Computed values

According to LDA, lithium phosphate (I-42m, tetragonal) has a calculated bandgap of 6.18 eV. In experiments on Li3PO4 (γ, Pnma), the band gap is 8.0 eV (single crystal).

According to HSE06, Ga2CuLa3 (P4/mmm, tetragonal) has a calculated bandgap of 0.00 eV.

At the HSE06 level, LuNa3F6 (R3, rhombohedral) shows a calculated bandgap of 8.53 eV.

At the rSCAN level, Ga2Pd (I4/mcm, tetragonal) shows a calculated bandgap of 0.00 eV.

At the r2SCAN level, InPdCa2N (P4/mmm, tetragonal) shows a calculated bandgap of 0.00 eV.

According to HSE03+SOC, RhMo3 (Pm-3n, cubic) (on the lattice of Nb3Rh) has a calculated bandgap of 0.00 eV.

At the SCAN0 level, wurtzite gallium phosphide shows a calculated bandgap of 3.02 eV. As measured, GaP (wurtzite, P63mc) has a band gap of 2.13 eV (nanostructure, 4 K).

At the r²SCAN+D3(BJ) level, SnMg2SiN4 (I-42m, tetragonal) (-4.5% uniaxial strain along [100], other dimensions held) shows a calculated bandgap of 2.17 eV.